DFT results

According to SCAN, MoAlB MAB phase (at p = 10 GPa) has a computed bandgap energy of 0.00 eV. Experiment gives MoAlB (Cmcm) at ambient pressure a band gap of 0 eV (a metal, no gap).

At the PET-OMat-S (machine-learned potential) level, the Ti-Ta-Co compound TiTaCo6 (P4/mmm, No. 123) shows a formation energy per atom of -0.25 eV atom⁻¹.

At the DFT-r2SCAN level, the calcium copper silicide CaCuSi (P-62m, No. 189) (remark: doubtful: it includes the strain energy of another functional's geometry) shows a formation energy per atom of -0.27 eV atom⁻¹.

At the GFN1-xTB (tight binding) level, the gallium aluminum nitride Ga3AlN4 (P-43m, No. 215) (uniaxial strain ∥ [111]: +1%, transverse dimensions constant) shows an E_strained − E_unstrained of 0.743 meV per atom and a uniaxial stress (+ tensile, − compressive) of 1.861 GPa.

At the DFT-PBE level, the indium gallium arsenide InGaAs2 (Cm, No. 8) shows a volume of 26.7 Å³/atom.

At the DFT-PBEsol level, HfGeS4 (Cmmm, No. 65) (at p = 1 GPa) shows a density of electronic states g(E) within roughly 0.2 eV on either side of the Fermi level of 0.170 states/eV per atom.

At the LDA+U level, a nanosheet of CdH2O2 shows a conduction band minimum below the vacuum level of 2.43 eV.

According to DFT-PBEsol, SiGe5N8 (R-3m, No. 166) has a computed E_g^dir of 2.115 eV.

According to DFT-PBE, the lead zirconium titanium oxide Pb3ZrTi2O9 (P4mm, No. 99) (+2.4% (100) biaxial strain) has a computed bandgap energy of 1.90 eV.

At the r2SCAN+D3(BJ) level, the hafnium platinum sulfide HfPtS4 (P2/m, No. 10) shows a crystal density of 6.782 g/cm^3, a mean nearest-neighbour distance of 2.437 angstrom, an a-axis lattice constant of 5.777 angstrom, a b lattice parameter of 3.589 angstrom, a length of lattice vector c of 5.928 angstrom and a lattice angle β of the conventional cell of 91.71 °.

According to DFT (LDA), SrO (P4/nmm) (remark: without LO-TO splitting) has a maximum zone-center phonon frequency (no LO-TO splitting) of 390 cm^-1. As measured, SrO (Fm-3m) has a highest zone-centre phonon of 224 cm⁻¹.

According to PET-OMat-S (machine-learned potential), the Mn-Fe-Pd-Ni compound MnFePd3Ni3 (P-4m2, No. 115) (-1% (001) biaxial strain) has an E_strained − E_unstrained of 1.772 meV per atom and a direction-averaged in-plane stress σ_ip (positive for tension) of -2.233 GPa.

At the DFT-PBE level, cubic SrRuO3 (Pm-3m) (remark: not the ground state) shows an a-axis lattice constant of 3.974 angstrom, a crystal density of 6.263 g/cm^3 and a mean nearest-neighbour distance of 2.152 angstrom. When SrRuO3 (orthorhombic perovskite, Pnma) is measured, the density is 6518 kg/m³.

At the DFT-PBE level, a sheet of AsNbS4 (remark: doubtful) shows a conduction band minimum below the vacuum level of 5.95 eV.

According to TPSS, a sheet of InI has an ionization energy of 4.66 eV.

At the DFT-PBE level, the Au-Pd-In-Sn compound Au4PdIn2Sn (Pmm2, No. 25) shows a formation energy per atom of -0.11 eV atom⁻¹.